formula, space group, case, theory, remark, result, experimental value
nickel gallium germanide (Ni4Ga3Ge), #146, "neutral Ga_Ni center (next to 6 Ga, 1 Ge and 6 Ni), 32-site supercell, all Δμ = 0 relative to the elemental phases", r2SCAN+rVV10, -, energy of formation 2.11 eV, -
Y3Ag2Al, P-3m1, "(10-10) surface, 4.4 Å film", TM, doubtful: it includes the strain energy of another functional's geometry, surface energy γ 1.36 J/m², -
CdHg4SeTe4, #1, -, Stillinger-Weber (force field), -, B0 44 GPa, -
CoPdNi intermetallic, #12, -, GGA-PBEsol, -, B0 217 GPa, -
LaRu2Si2N, #139, "(100) surface, 10.2 Å thin film", HSE, -, theoretical electronic band gap 0.00 eV, -
LaNbO4 (lanthanum orthoniobate), #13, "(010) surface, 17.0 Å thin film", HSE, -, "theoretical direct gap Eg,dir 5.136 eV", "LaNbO4 (C2/c): optical gap 4.35 eV (from a fit that allows for excitons, at an unstated temperature, by diffuse reflectance, on a powder)"
NbV2, P63/mmc, "Ti substituting for V (6-fold site), 1 in 24", SevenNet-0 (machine-learned potential), -, substitution energy 0.28 eV, -
MgPd5Zn2, I4/mmm, "neutral Pd vacancy (13-fold site), 32-atom cell, from the pure elements", PET-OMAD-S (machine-learned potential), -, energy of formation 1.54 eV, -